r2SCAN run on CaCu5 [P6/mmm] finished: lattice constant a = 5.070 Å, lattice constant c = 3.991 Å, density = 6.688 g/cm³, mean distance to the nearest neighbour = 2.550 Å, shortest distance from Ca to its first shell of neighbours = 2.927 Å, longest distance from Ca to its first shell of neighbours = 3.226 Å [lab value: a = 5.082, c = 4.078 Å (CaCu5 type)]
r²SCAN+D3(BJ) run on InGa2Al2As5 [Cm], +2% biaxial strain in the (001) plane finished: mean electron mass = 0.07 electron masses
MACE-MPA-0 (machine-learned potential) run on CuSnP2 [I-42d] (remark: without LO-TO splitting) finished: top optical phonon = 277 cm⁻¹
r2SCAN run on Rb2S3 [Cmc21] finished: mean electron mass = 0.64 electron masses
PBEsol+D3(BJ)-ATM run on GeSiC2 [P-6m2], -1% [0001] uniaxial strain finished: volume = 13.8 Å³ per atom
Tersoff (force field) run on 4H-SiC [P6_3mc], initially P63mc, polymorph 1 finished: volume = 10.4 Å³ per atom [lab value: SiC (R3m): volume 10.33 Å³/atom (diffraction)]
PBE run on LaPtInSi2 [Pmm2], +2% uniaxial deformation along [100], cell otherwise fixed finished: density of states at the Fermi level = 0.376 states/eV per atom, energy relative to the unstrained cell = 3.200 meV/atom, uniaxial stress, positive in tension = 2.503 GPa
PET-OMat-S (machine-learned potential) run on SnSiWO6 [R3], +0.5% [0001] uniaxial strain finished: volume = 13.5 Å³ per atom
PBE run on ThCr2Si2-type BaFe2As2, +1.6% uniaxial deformation along [001], cell otherwise fixed finished: density of states within about 0.2 eV of the Fermi level = 0.727 states/eV per atom, energy relative to the unstrained cell = 1.401 meV/atom, uniaxial stress, positive in tension = 1.338 GPa
PBEsol run on Hf5MoC4 [P-3m1], at 8 gigapascals finished: density of states within about 0.2 eV of the Fermi level = 0.376 states/eV per atom
r2SCAN run on cubic SrTiO3 [Pm-3m], +2% uniaxial strain along [001], other dimensions held finished: energy relative to the unstrained cell = 4.558 meV/atom, uniaxial stress, positive in tension = 6.335 GPa
PBEsol run on Mg2ZnO3 [C2/m] finished: volume = 9.6 Å³ per atom
MACE-MPA-0 (machine-learned potential) run on NbP [I4_1md], -3% biaxial strain parallel to (001), zero out-of-plane strain finished: lowest optical phonon at the zone centre (negative if imaginary) = 166.9 cm⁻¹
PBE run on NaYSeTe [R3m] finished: hole mass (harmonic mean over directions) = 0.389 m_e
PBE+U run on ScCr3ZnO8 [P63mc] finished: energy of formation = -2.43 eV per atom
r2SCAN run on Cd4ZnS3Se2 [R3m], (0001) in-plane biaxial strain of +0.8% finished: hole mass (harmonic mean over directions) = 0.362 m_e, energy relative to the unstrained cell = 0.771 meV/atom, mean in-plane stress, positive in tension = 0.750 GPa